DFT results

Q: What does r2SCAN give for ScMo4N6 [P-31m]?
A: The largest atomic moment is 1.21 μB, the magnetisation is 0.00 T and the lead of parallel spins over the best other order is -172 meV per magnetic atom.

Task: estimate the r2SCANh result for AgCrSe2 [R3m].
Answer: largest atomic moment 2.99 μB, magnetisation 0.00 T and lead of parallel spins over the best other order -2 meV per magnetic atom
When it is measured, the ordered moment is 2.7 μB (for Cr, neutron diffraction) and the saturation moment per atom is 0.7 μB (hexagonal delafossite-type, polar R3m, single crystal, in a saturating field, pulsed-field magnetization).

Task: estimate the HSE06 result for La4Gd2O9 [C2/m] (remark: the magnetic order is undecided).
Answer: largest atomic moment 6.85 μB, magnetisation 0.00 T and lead of parallel spins over the best other order -1 meV per magnetic atom

Task: estimate the r2SCAN result for BaRuO3 [Cmcm].
Answer: largest atomic moment 0.85 μB, magnetisation 0.00 T and lead of parallel spins over the best other order -134 meV per magnetic atom
In experiments on BaRuO3 (3C cubic perovskite, Pm-3m), the saturation moment per atom is 0.16 μB.